First-principles data

Compound & Space group & System & Method & Remark & Result & expt. \\
\hline
HfZr2C3 & P3m1 & -0.8% biaxial strain in the (0001) plane & RS-DDH & - & computed smallest direct gap 0.720 eV & - \\
K2BaS2 & I4/mmm & - & HSE & - & computed smallest direct gap 3.337 eV & - \\
Sr$_{2}$AlNbO$_{6}$ (strontium aluminum niobium oxide) & I4/m & - & r²SCAN & doubtful & computed smallest direct gap 3.497 eV & - \\
Cu$_{2}$S$_{3}$Si & Cmc2$_{1}$ & +2% uniaxial deformation along [100] & HSE & - & computed smallest direct gap 2.789 eV; energy relative to the unstrained cell 2.111 meV/atom; uniaxial stress, positive in tension 1.885 GPa & unstrained Cu2S3Si (Cc): band gap = 2.56 eV (powder) \\
O$_{4}$SiTi & I$\bar{4}$ & (001)-plane biaxial strain: -1.5% & HSE12s & doubtful: the result may owe much to the strain of another method's geometry & computed smallest direct gap 6.533 eV & - \\
K$_{2}$S$_{4}$SiZn & I$\bar{4}$ & - & GGA-PBEsol & - & computed smallest direct gap 3.205 eV & - \\
AlAsCa$_{2}$O$_{6}$ & Fm$\bar{3}$m & constrained to the Sr$_{2}$AlAsO$_{6}$ lattice & LDA (VWN) & - & computed smallest direct gap 1.397 eV & - \\
GeSiC2 & P-4m2 & at 4 GPa & HSE & - & computed smallest direct gap 2.667 eV & - \\
stibnite Sb2S3 & Pnma & +3% biaxial strain in the (001) plane & r2SCAN50 & - & computed smallest direct gap 3.715 eV & unstrained Sb2S3 (Pnma): smallest direct gap = 1.72 eV (single crystal, optical absorption) \\
CdClIMgO$_{2}$Pb & Cm & - & HSE & - & computed smallest direct gap 3.826 eV & - \\
LiSrTlCl6 & P312 & - & r2SCAN+D4 & - & computed smallest direct gap 2.276 eV & - \\
Rb$_{2}$CaMgF$_{6}$ (rubidium calcium magnesium fluoride) & Fm$\bar{3}$m & at 4.5 GPa & LDA & - & computed smallest direct gap 7.554 eV & - \\
GeO$_{4}$Sn & Cmmm & - & MVS & - & computed smallest direct gap 2.192 eV & - \\
Cs$_{2}$InScS$_{4}$ (cesium indium scandium sulfide) & P$\bar{3}$m1 & - & HSE & - & computed smallest direct gap 3.100 eV; shear modulus (Hill average) 25.77 GPa; Young's modulus (Hill average) 65.57 GPa; elastic constant C11 82.99 GPa; elastic constant C12 33.65 GPa; elastic constant C13 25.27 GPa & - \\
KYS$_{2}$ (potassium yttrium sulfide) & R$\bar{3}$m & biaxially strained by +2% in the (11$\bar{2}$0) plane, cell otherwise fixed & DD-r2SCANH & - & computed smallest direct gap 4.941 eV & - \\
LuSeF & P4/nmm & on the lattice of LaSeF & SCAN0 & - & computed smallest direct gap 3.471 eV & - \\
STeZn$_{2}$ & P3m1 & +1% uniaxial deformation along [11$\bar{2}$0] & HSE & - & computed smallest direct gap 1.281 eV; energy relative to the unstrained cell 0.550 meV/atom; uniaxial stress, positive in tension 0.719 GPa & - \\
NaLi$_{3}$Sr$_{2}$Te$_{4}$ (sodium lithium strontium telluride) & Cm & - & WC+SOC & - & computed smallest direct gap 2.252 eV & - \\
As$_{2}$BaMg$_{2}$O$_{8}$ & R$\bar{3}$ & at 3 GPa & DD-r2SCANH & - & computed smallest direct gap 7.653 eV & - \\
Ba2MgO2I2 & I4/mmm & - & DD-RSH-CAM+SOC & - & computed smallest direct gap 5.448 eV & - \\
AlGa$_{2}$NP$_{2}$ & Imm2 & (001)-plane biaxial strain: -2% & HSE & - & computed smallest direct gap 0.987 eV & - \\
Pt$_{3}$S$_{2}$Se$_{4}$ & P3m1 & constrained to the Sn$_{3}$S$_{2}$Se$_{4}$ lattice & MVS & - & computed smallest direct gap 1.048 eV & - \\
Ge$_{2}$HfO$_{8}$Sn & Cmm2 & - & vdW-DF-cx & - & computed smallest direct gap 1.692 eV & - \\
InAlN$_{2}$ (indium aluminum nitride) & Pmc2$_{1}$ & (010)-plane biaxial strain: -0.8% & GGA-PBEsol & - & computed smallest direct gap 1.378 eV & Al0.5In0.5N (alloy, wurtzite, P63mc): optical gap = 2.56 eV (film, sputtered on sapphire, degenerate n-type 10^20-10^21 cm-3, Burstein-Moss shifted) \\